## orthorhombic nickel germanide
DFT (PBEsol) results
volumetric mass density: 8.312 g/cm3
average nearest-neighbor distance: 2.324 Å
a-axis length: 5.321 Å
b-axis lattice constant: 3.439 Å
c-axis lattice parameter: 5.735 Å
mean bond length between the Ni site and its 10 nearest neighbours: 2.547 Å
observed: a = 5.4, b = 3.45, c = 5.85 Å (powder, X-ray diffraction, on the paper's own axes)

## RuHfSi (space group F-43m, #216)
DFT (PBEsol) results
remark: without LO-TO splitting
highest phonon wavenumber at q = 0 (without LO–TO splitting): 237 cm⁻¹

## Bi2Te (space group P4/nmm), at 1 GPa
r2SCAN+D3(BJ) results
density of electronic states g(E) within roughly 0.2 eV on either side of the Fermi level: 0.530 states/eV per atom

## Al5Ga3Sr2 (space group P2, #3), -2.4% uniaxial strain along [001]
PET-MAD-S 1.6 (machine-learned potential) results
mean atomic volume: 21.3 Å³/atom

## MoSeTe, sheet
DFT (LDA) results
remark: doubtful
ionisation energy: 5.06 eV

## SiGe (space group Ama2, #40), +2% uniaxial strain along [010]
Tersoff (force field) results
lowest zone-center optical phonon frequency (negative if imaginary): 125.0 cm⁻¹

## beta-GaSe (space group P63/mmc)
vdW-DF-cx results
remark: without LO-TO splitting
highest phonon wavenumber at q = 0 (without LO–TO splitting): 304 cm⁻¹
observed: highest zone-centre phonon 306.4 cm⁻¹ (hexagonal layered (beta), single crystal, Raman scattering)

## CuPt-ordered GaAlAs2 (space group R3m), -3% uniaxial strain along [1-100]
PET-OMat-S (machine-learned potential) results
remark: without LO-TO splitting
highest phonon wavenumber at q = 0 (without LO–TO splitting): 356 cm⁻¹

## titanium dioxide(B) (space group C2/m, #12), -1.2% biaxial strain in the (010) plane
DFT (PBEsol) results
longest Ti–neighbour distance in the first coordination sphere: 2.094 Å
strain along the (010) plane normal: 0.965 %

## γ-cobalt orthosilicate
DFT (PBEsol) results
net magnetic moment μ: 0.86 μB per atom

## ZnMgO2 (space group C2/m, #12)
rigid-ion Morse (force field) results
mean atomic volume: 9.3 Å³/atom

## Nb4VC5 (space group R-3m), -1% biaxial strain in the (11-20) plane
MACE-MPA-0 (machine-learned potential) results
strain energy per atom: 4.116 meV/atom
mean in-plane normal stress in the tension-positive convention: -6.094 GPa